When SSeW (P6̄m2) is calculated with PBE0@PBE, the calculated widest gap in the density of states around EF is 2.005 eV and the calculated HOMO-LUMO gap is 2.005 eV. Experiment gives SSeW (P3m1) an optical gap of 1.84 eV (film, 1 layer, photoluminescence band centre).
When ILiO₄ (I4₁/a) is calculated with PBE+D3(BJ) (remark: without LO-TO splitting), the highest Γ-point phonon frequency is 784 cm-1.
We ran CHGNet 0.3.0 (machine-learned potential) on anatase hafnium(IV) oxide and found that its volume is 14.2 A^3/atom. In the lab, HfO2 (P21/c) shows a volume of 11.53 Å³/atom (diffraction).
When a (112̄0)-oriented surface of Cu₂GaAl₂ intermetallic (P3m1) (film 4.1 angstroms in thickness) is calculated with GGA-PBEsol, the ⟨dNN⟩ is 2.486 Å, the slab thickness d between the centres of the outermost atoms is 2.301 Å and the separation of the closest pair of atoms is 2.479 Å.